DFT results

Formula  Symmetry  System  experiment  Theory  Remark  net magnetic moment μ [Bohr magnetons per atom]
NbCo2Ni  P4/mmm, #123  -  -  DFT-PBEsol  -  0.19
Li3Ni3TeO8  R-3m, #166  -  -  DFT-r2SCAN  -  0.33
Co3NiB2  Fmm2  +0.75% uniaxial strain along [010]  -  vdW-DF-cx  -  0.39
MnFePt2  Pmmm, #47  -  -  PW91  not the ground state  1.93
LiMnPO4  Pnma, #62  uniaxially strained by +3% along [001]  -  DFT-r2SCAN  not the ground state  0.71
CoNiCu  I4mm, #107  -  -  SCAN  -  0.81
MnCoS2  R-3m, #166  -  -  DFT-PBEsol  -  1.10
LaTiAl2O6  I-42m, #121  with the lattice vectors of LaYAl2O6  -  DFT (LDA)  -  0.10
LiBaV2F11  I4/m, #87  -  -  PBE+U  -  0.00
MnRu2Co  Imm2, #44  -  -  optB88-vdW  -  1.09
Fe3RhN  Pm-3m, #221  -  saturation moment per atom = 1.66 μB (powder, saturation magnetisation)  RPBE  -  1.86
Ni  Fm-3m, #225  -  saturation moment per atom = 0.605 μB  DFT-PBE  -  0.60
Ba2PbMoO6  P4/mmm, #123  -  -  DFT-PBEsol  -  0.00
CuCl2  -  freestanding sheet  -  HSEsol  -  0.33
Mn3Fe3Pb2  P-6m2, #187  -  -  DFT-PBE  -  1.43
double perovskite Ba2CdOsO6  -  at 3 gigapascals  -  DFT-r2SCAN  -  0.20
Co3PtPdNi  Pmm2, #25  -  -  DFT-PBEsol  -  1.14
VO2F  P4/mmm, #123  with the lattice vectors of NbO2F  -  LDA (VWN)  -  0.00
Mn2CoNi  P2/m, #10  -  -  DFT-PBEsol  not the ground state  1.52
WVS4  P-6m2  +1.5% shear strain between [0001] and [11-20]  -  DFT-PBEsol  -  0.07
SbVSe4  P-6m2  +1% biaxial strain in the (0001) plane  -  PBE+D3(BJ)  -  0.15
KCoAsO4  R-3, #148  -  saturation moment per atom = 0.3143 μB (powder, in a saturating field, 2 K, SQUID magnetisation)  PBE+U  -  0.43
Cs2MnCoF6  P4/mmm  -  Cs2MnCoF6 (12R, R-3m): saturation moment per atom = 0.199 μB  DFT-r2SCAN  -  0.20
Fe6AgSn4  R-3m  -  -  WC  -  1.12